| Formula | Symmetry | Theory | Result | experimental value |
|---|---|---|---|---|
| Ga1 Pd1 | Pm$\bar{3}$m | r2SCAN meta-GGA | crystal density 10.03 g/cc; energy above the convex hull of competing phases 96 meV atom⁻¹; crystal binding energy relative to isolated atoms 4.03 eV/atom; D(E$_F$) 0.32 per eV per atom | - |
| GdNi5 | F-43m | r2SCAN meta-GGA | volume 13 Å³ per atom | GdNi5 (P6/mmm): volume = 13.76 Å³/atom (diffraction) |
| KLuHgF6 | P-6 | r2SCAN meta-GGA | crystal density 7.37 g/cc; energy above the convex hull of competing phases 9 meV atom⁻¹; crystal binding energy relative to isolated atoms 4.36 eV/atom | - |
| Cr1 Ti1 V2 | F$\bar{4}$3m | DFT (PBE) | volume 14 Å³ per atom | - |
| marcasite CoS$_2$ | - | r2SCAN meta-GGA | crystal density 4.73 g/cc; energy above the convex hull of competing phases -25 meV atom⁻¹; crystal binding energy relative to isolated atoms 4.00 eV/atom; D(E$_F$) 0.33 per eV per atom | CoS2 (Pa-3): density = 4.8213 g/cm³ (300 K) |
| Fe2V4O13 | P21/c | r2SCAN+U | E$_{form}$ -2.2 eV/atom | - |
| tetragonal TlInTe$_2$ | - | r2SCAN+rVV10 | crystal density 7.23 g/cc; energy above the convex hull of competing phases -82 meV atom⁻¹; crystal binding energy relative to isolated atoms 2.96 eV/atom | - |
| AgCuS4 | P21/c | DFT (PBE) | volume 18 Å³ per atom | - |
| Na1 S2 Y1 | C2/m | r2SCAN meta-GGA | volume 22 Å³ per atom | Na1 S2 Y1 (R-3m): volume = 22.49 Å³/atom (302 K, diffraction) |
| double perovskite La2FeCrO6 | R-3 | r2SCAN+U fit to orders | Curie–Weiss temperature Θ$_{CW}$ from exchange parameters fitted to magnetic orderings -122 K | - |
| Cs2 Np1 O4 | I4/mmm | r2SCAN meta-GGA | largest atomic magnetic moment 0.93 μB; saturation magnetisation μ_0M_s 0.00 T; energetic preference for ferromagnetism over the lowest-lying alternative ordering -12 meV per magnetic atom | - |
| As2 Ba1 Sr1 | P2$_1$2$_1$2$_1$ | DFT (PBE) | E$_{form}$ -1.0 eV/atom | - |
| Ca4 Cl16 Cs5 Rb3 | Pmc2$_1$ | r2SCAN+rVV10 | volume 34 Å³ per atom | - |
| F6 Lu1 Pb1 Rb1 | Cmc2$_1$ | DFT (PBE) | crystal density 6.52 g/cc; energy above the convex hull of competing phases 50 meV atom⁻¹; crystal binding energy relative to isolated atoms 4.81 eV/atom | - |
| F3 Sb1 | R3m | r2SCAN+D4 | crystal density 4.54 g/cc; energy above the convex hull of competing phases 6 meV atom⁻¹ | F3 Sb1 (orthorhombic, Ama2): density = 4.38 g/cm³ (298 K) |
| Bi3 Mn4 N1 O15 | P312 | r2SCAN+U+rVV10 fit to orders | magnon bandwidth from energy mapping 4 meV; Curie–Weiss temperature Θ$_{CW}$ from exchange parameters fitted to magnetic orderings -23 K; spin-wave speed c from a spin model fitted to the energies of magnetic orderings 1.7 km/s | Bi3 Mn4 N1 O15 (P3): Curie-Weiss temperature = -257 K (magnetic susceptibility) |